Computed values

Formula, Space group, Theory, Remark, Compression modulus [GPa], measured
Pt7Zn intermetallic, Fm-3m, DFT-HSE06, -, 256, -
Cl2 F4 Hf1 Rb2, C2/m, DFT-HSE06, -, 14, -
titanium palladium indium carbide Ti4PdInC2, P-6m2, DFT-PBEsol, -, 159, -
MoCuZn intermetallic, P4mm, DFT-HSE06, -, 157, -
HfZrWC2, R3m, SevenNet-0 (machine-learned potential), -, 239, -
La3ScO, Pm-3m, DFT-r2SCAN, -, 58, -
ordered Mg0.5Hg0.5Se0.5Te0.5, P3m1, PET-OMat-S (machine-learned potential), -, 38, -
ZrNbRuC, P63mc, MACE-MPA-0 (machine-learned potential), -, 194, -
RbScS2O8, P-3m1, DFT (LDA), -, 39, -
ordered MgSiP0.5SbAs0.5, C2, SevenNet-l3i5 (machine-learned potential), -, 53, -
theta-Al2Cu, I4/mcm, PET-OMAD-S (machine-learned potential), -, 101, "bulk modulus = 117 GPa (powder, equation of state fit)"
CoGaGe, F-43m, DFT-PBEsol, -, 140, -
yttrium zinc arsenide YZn3As3, P63/mmc, SevenNet-0 (machine-learned potential), -, 62, -
Cr2Ni3Pt3 intermetallic, Fmmm, DFT-HSE06, doubtful: the cell isn't fully relaxed, 159, -
MgAu2Ga intermetallic, P4/mmm, PET-OMat-S (machine-learned potential), -, 84, -
SrZnIn2Sn intermetallic, I4mm, DFT-PBEsol, -, 46, -
calcium tungsten fluoride CaWF6, Fm-3m, DFT-PBEsol, -, 62, -
yttrium aluminum tungsten oxide YAlWO6, P312, PET-MAD-S 1.6 (machine-learned potential), -, 166, -
ordered ZrSi0.75Ge1.25, Cm, PET-MAD-S 1.6 (machine-learned potential), -, 106, -
Na2AgSn intermetallic, F-43m, DFT (LDA), -, 43, -
Sc2RhNi intermetallic, P4/mmm, DFT-PBEsol, -, 134, -
Ba3 O2 S1, P-3m1, DFT-PBEsol, -, 64, -
B2 La2 N2 Ni1 Rh1, P-4m2, SevenNet-0 (machine-learned potential), -, 164, -
Mn5Fe3 intermetallic, R32, DFT-PBEsol, -, 192, -
radium strontium hafnium oxide Ra2SrHf2O7, I4/mmm, DFT-PBEsol, -, 127, -
MgCu2Sn2 intermetallic, C2/m, DFT-PBEsol, -, 70, -
Pt7Al intermetallic, Fm-3m, PET-MAD-S 1.6 (machine-learned potential), -, 225, -
Y2ScAg intermetallic, P4mm, PET-OMat-S (machine-learned potential), -, 47, -
Na3TaSeS3, Cm, DFT-PBEsol, -, 23, -
Ru3PtNi2 intermetallic, P3m1, DFT-PBEsol, -, 283, -
ScZrRuCu intermetallic, F-43m, MACE-MPA-0 (machine-learned potential), -, 133, -
Ge1 In1 N2 V4, P-6m2, PET-OMat-S (machine-learned potential), -, 160, -